Calculated properties

orthorhombic BaLaON (Pmc21, orthorhombic) by r²SCAN shifted to the HSE06 gap -> refractive index at long wavelengths 2.21, electronic permittivity 4.88, refractive index at 589 nm 2.37, birefringence at long wavelengths 0.163, birefringence at 589 nm 0.227, onset of direct absorption at 1 per μm 2.59 eV
monoclinic FeU2S5 (C2/c, monoclinic) by r²SCAN shifted to the HSE06 gap -> refractive index at long wavelengths 3.16, electronic permittivity 9.96, refractive index at 589 nm 4.00, birefringence at long wavelengths 0.374, birefringence at 589 nm 0.868, onset of direct absorption at 1 per μm 1.85 eV
orthorhombic TlIrTeO6 (Imma, orthorhombic) by r²SCAN shifted to the HSE06 gap -> refractive index at long wavelengths 2.81, electronic permittivity 7.91, refractive index at 589 nm 2.82, birefringence at long wavelengths 0.900, birefringence at 589 nm 1.431, onset of direct absorption at 1 per μm 1.51 eV
2H-MoSe2 by r²SCAN+rVV10 shifted to the HSE06 gap -> refractive index at long wavelengths 3.60, electronic permittivity 13.0, refractive index at 589 nm 4.37, birefringence at long wavelengths 0.749, birefringence at 589 nm 1.365, onset of direct absorption at 1 per μm 1.82 eV [experiment: refractive index = 4.83 (2H, at 750 nm, Kramers-Kronig reflectivity), electronic permittivity = 17.1 (2H, in the basal plane, infrared reflectivity), size of the birefringence = 1.44 (layered, uniaxial, at 1550 nm, optically negative, spectroscopic ellipsometry)]
rhombohedral Li4PmDy3Se8 (R-3m, rhombohedral) by r²SCAN shifted to the HSE06 gap -> refractive index at long wavelengths 2.48, electronic permittivity 6.18, refractive index at 589 nm 2.67, birefringence at long wavelengths 0.112, birefringence at 589 nm 0.153, onset of direct absorption at 1 per μm 3.35 eV
tetragonal Na2InGaTe4 (I-4, tetragonal) by r²SCAN+rVV10 shifted to the HSE06 gap -> refractive index at long wavelengths 2.49, electronic permittivity 6.21, refractive index at 589 nm 2.80, birefringence at long wavelengths 0.089, birefringence at 589 nm 0.025, onset of direct absorption at 1 per μm 2.37 eV
tetragonal NaGdCu2F8 (I422, tetragonal) by r²SCAN shifted to the HSE06 gap -> refractive index at long wavelengths 1.50, electronic permittivity 2.24, refractive index at 589 nm 1.50, birefringence at long wavelengths 0.024, birefringence at 589 nm 0.026, Abbe number 86
GeClF (P1) by r²SCAN+rVV10 shifted to the HSE06 gap -> refractive index at long wavelengths 1.89, electronic permittivity 3.56, refractive index at 589 nm 1.94, birefringence at long wavelengths 0.243, birefringence at 589 nm 0.275, Abbe number 25
trigonal Sr3Mn2TiO9 (P-3m1, trigonal) by r²SCAN+U shifted to the HSE06 gap -> refractive index at long wavelengths 2.40, electronic permittivity 5.74, refractive index at 589 nm 2.56, birefringence at long wavelengths 0.004, birefringence at 589 nm 0.005, Abbe number 10
Na3Tb2TmS6 (C2/m) by r²SCAN shifted to the HSE06 gap -> refractive index at long wavelengths 2.22, electronic permittivity 4.91, refractive index at 589 nm 2.32, birefringence at long wavelengths 0.115, birefringence at 589 nm 0.143, Abbe number 16
monoclinic SnNbF7 (P21/m, monoclinic) by r²SCAN+rVV10 shifted to the HSE06 gap -> refractive index at long wavelengths 1.79, electronic permittivity 3.21, refractive index at 589 nm 1.83, birefringence at long wavelengths 0.015, birefringence at 589 nm 0.016, Abbe number 29
Na5V2N5 (C2/m) by r²SCAN shifted to the HSE06 gap -> refractive index at long wavelengths 2.42, electronic permittivity 5.84, refractive index at 589 nm 2.66, birefringence at long wavelengths 0.329, birefringence at 589 nm 0.473, onset of direct absorption at 1 per μm 2.89 eV